DFT results

formula & symmetry & system & lab value & method & remark & E$_{vac}$ − E$_{VBM}$ [eV] \\
\hline
LiI (lithium iodide) & P6$_3$mc & (10$\bar{1}$0) surface plane, 11.9-Å-thick slab & LiI (Fm-3m): ionisation energy = 7.3 eV (photoemission threshold) & DFT-HSE06 & - & 7.30 \\
Bi$_2$Te$_3$ (bismuth telluride) & - & sheet & - & DFT-PBEsol & - & 5.41 \\
ScSnSe$_2$I & I$\bar{4}$m2 & (100) surface plane, 4.5-Å-thick slab & - & BLYP & - & 5.38 \\
BaSrF$_4$ & Pmn2$_1$ & (100) surface plane, 4.0-Å-thick slab & - & HSE06@PBE & - & 9.55 \\
MgZnO$_2$ & R$\bar{3}$m & (10$\bar{1}$0) surface plane, 3.5-Å-thick slab & - & DFT-PBE & - & 5.50 \\
ScAlN$_2$ & P4/mmm & (110) surface plane, 12.9-Å-thick slab & - & DFT-HSE06 & - & 4.26 \\
SnSi3 & P2/m & (100) surface, 17.1 Å film, hydrogen-capped & - & DFT-PBEsol & - & 4.33 \\
GeSi$_2$ & C2/c & (001) surface plane, 16.2 Å thick hydrogen-passivated film & - & HSE06@PBE & - & 4.73 \\
GeSi$_3$ & Cmcm & (001) surface plane, 3.9 Å thick hydrogen-passivated film & - & DFT-PBE & - & 5.09 \\
3R-MoS2 & R3m & sheet, 4 layers & MoS2 (2H monolayer, P63/mmc): ionisation energy = 6.02 eV (monolayer, UPS) & HSE06@PBE & doubtful: the step to a band edge, which was taken from another method's bands, may not hold here & 5.23 \\
TlSe (thallium monoselenide) & I4/mcm & (101) surface plane, 7.8-Å-thick slab & - & DFT-PBE & - & 4.75 \\
AlN & F-43m & (110) surface, 18.5 Å film & AlN (P63mc): ionisation energy = 9.5 eV (air-exposed epitaxial film, unchanged after sputter and anneal, synchrotron ARUPS) & DFT-r2SCAN & - & 5.82 \\
sinoite (disilicon dinitride oxide) & - & (010) surface plane, 11.0-Å-thick slab & - & DFT-PBE & - & 6.30 \\
CdHgSSe & P3m1 & (11-20) surface, 4.3 Å film & - & HSEsol & - & 6.44 \\
InGaP$_2$ & Pmn2$_1$ & (100) surface plane, 8.0-Å-thick slab & - & DFT-PBE & - & 5.47 \\
SnGeSb$_2$Te$_5$ & Cm & (010) surface plane, 12.4-Å-thick slab & - & DFT-PBEsol & - & 4.48 \\
t-hafnium oxide & - & (100) surface plane, 3.6-Å-thick slab & - & DFT-PBE & - & 6.05 \\
wurtzite zinc selenide & P6$_3$mc & (10$\bar{1}$0) surface plane, 14.0-Å-thick slab & ZnSe (phase not stated): ionisation energy = 6.82 eV (photothreshold) & DFT-PBEsol & - & 5.71 \\
Ga$_2$Al$_3$Sb$_5$ & Cm & (11$\bar{2}$0) surface plane, 6.5-Å-thick slab & - & DFT-HSE06 & - & 5.20 \\
HfZrS$_4$ & P2$_1$/m & sheet, thickness 1 layer & - & HSE06@PBE & - & 6.91 \\
ScYN$_2$ & - & (11-20) film, approximately 8 Å thick & - & DFT-r2SCAN & - & 3.09 \\
Hg$_2$STe & R3m & (11$\bar{2}$0) surface plane, 6.6-Å-thick slab & - & DFT-PBE & - & 5.17 \\
Al$_2$NP & R3m & (11$\bar{2}$0) surface plane, 8.7-Å-thick slab & - & DFT-PBEsol & - & 5.04 \\
Pb3S2Se & P-3m1 & (11-20) surface, 4.2 Å film & - & DFT-PBEsol & - & 4.83 \\